Compound	Symmetry	Case	Theory	Atomic volume [Å³/atom]	observed
Cs4RbLiO2Se	P4/mmm	-	SevenNet-l3i5 (machine-learned potential)	36.2	-
BeCd<sub>2</sub>Se<sub>2</sub>Te	P3m1	-	HSE	26.8	-
LuSF	R-3m	-	PET-OMat-S (machine-learned potential)	18.4	volume = 18.72 Å³/atom (diffraction)
W5Si3	I4/mcm	at 6 GPa	PET-OMat-S (machine-learned potential)	14.3	-
Ni<sub>6</sub>CoSi<sub>7</sub>	P4/mmm	-	GGA-PBEsol	10.9	-
In<sub>3</sub>CuO	P4/mbm	-	GGA-PBEsol	19.0	-
Nb<sub>2</sub>Mo<sub>3</sub>	C2/m	-	GGA-PBEsol	16.1	-
Ti5WCo4	P4/mmm	-	GGA-PBEsol	13.2	-